{"compound": "rhombohedral F₆KP(112̄0)", "space_group": "R3̄", "system": "thickness t = 14.6 Å", "method": "DFT-HSE06", "calculated band gap E_g [eV]": 9.6}
{"compound": "AuAgIn4", "space_group": "P4/mmm", "system": "(101) surface, 15.1 Å film", "method": "DFT-HSE06", "calculated band gap E_g [eV]": 0.0}
{"compound": "monoclinic Pb₄S₃Se₂Sn(010)", "space_group": "Cm", "system": "thickness t = 4.2 Å", "method": "DFT-PBEsol", "calculated band gap E_g [eV]": 1.5}
{"compound": "BaPbHfZrO6", "space_group": "Cm", "method": "DSH", "calculated band gap E_g [eV]": 5.6}
{"compound": "AlSr", "system": "film with its surfaces parallel to the (101̄0) planes, ~12 Å thick, outermost Al replaced by In", "method": "DFT-r2SCAN", "calculated band gap E_g [eV]": 0.0}
{"compound": "triclinic CdCsLiO₂(010)", "space_group": "P1̄", "system": "thickness t = 11.2 Å", "method": "DFT-HSE06", "calculated band gap E_g [eV]": 2.6}
{"compound": "monoclinic S₅Sc₄Se(010)", "space_group": "C2/m", "system": "thickness t = 5.5 Å", "method": "N12-SX", "calculated band gap E_g [eV]": 1.5}
{"compound": "tetragonal Al₄BaPt₄(101)", "space_group": "I4/m", "system": "thickness t = 8.2 Å", "method": "BEEF-vdW", "calculated band gap E_g [eV]": 0.0}
{"compound": "wolframite-type O₄ScTa", "space_group": "P2/c", "method": "DFT-HSE06", "calculated band gap E_g [eV]": 5.8}
{"compound": "hexagonal FeSc₆Se₂(101̄0)", "space_group": "P6̄2m", "system": "thickness t = 12.7 Å", "method": "HISS", "calculated band gap E_g [eV]": 0.0}
{"compound": "BaPt4Si4", "space_group": "I4/m", "system": "(100) surface, 16.9 Å film", "method": "DFT-HSE06", "calculated band gap E_g [eV]": 0.0}
{"compound": "rhombohedral C₄Hf₈N", "space_group": "R3̄m", "method": "DFT-PBEsol", "calculated band gap E_g [eV]": 0.0}
{"compound": "Ti6Ru4CuRh", "space_group": "I4/mmm", "method": "DFT-PBEsol", "calculated band gap E_g [eV]": 0.0}
{"compound": "hexagonal GaHf₄InN₂", "space_group": "P6̄m2", "method": "HISS", "calculated band gap E_g [eV]": 0.0}
{"compound": "MgO", "space_group": "P63mc", "system": "(11-20) surface, 6.5 Å film", "method": "HISS", "calculated band gap E_g [eV]": 5.3, "observed": "bulk MgO (rock salt, Fm-3m): band gap 7.83 eV"}
{"compound": "hexagonal Ge₂In₃Mg₃Ni(101̄0)", "space_group": "P6̄2m", "system": "thickness t = 6.3 Å", "method": "DFT-r2SCAN", "calculated band gap E_g [eV]": 0.0}
{"compound": "orthorhombic Ca₂MgNi₂(100)", "space_group": "Immm", "system": "thickness t = 6.2 Å", "method": "DFT-r2SCAN", "calculated band gap E_g [eV]": 0.0}
{"compound": "NiGa2Al", "space_group": "Cmcm", "method": "DFT-r2SCAN", "calculated band gap E_g [eV]": 0.0}
{"compound": "tetragonal AlAu₂CaGa", "space_group": "I4̄m2", "method": "DFT-PBEsol", "calculated band gap E_g [eV]": 0.0}
{"compound": "monoclinic AsSb₅", "space_group": "Cm", "method": "r2SCAN+D3(BJ)", "calculated band gap E_g [eV]": 0.0}
{"compound": "monoclinic S₂Se₂SnW", "space_group": "Cm", "method": "HISS", "calculated band gap E_g [eV]": 0.0}
{"compound": "tetragonal Ag₂AlGaO₄", "space_group": "I4̄", "method": "DFT-HSE06", "calculated band gap E_g [eV]": 2.0}
{"compound": "Sn3SeTe2", "space_group": "P-3m1", "method": "DFT-PBEsol", "calculated band gap E_g [eV]": 0.0}
{"compound": "tetragonal Ag₂Cr₃O₁₆Sc₂W", "space_group": "P4̄m2", "method": "DFT-HSE06", "calculated band gap E_g [eV]": 2.5}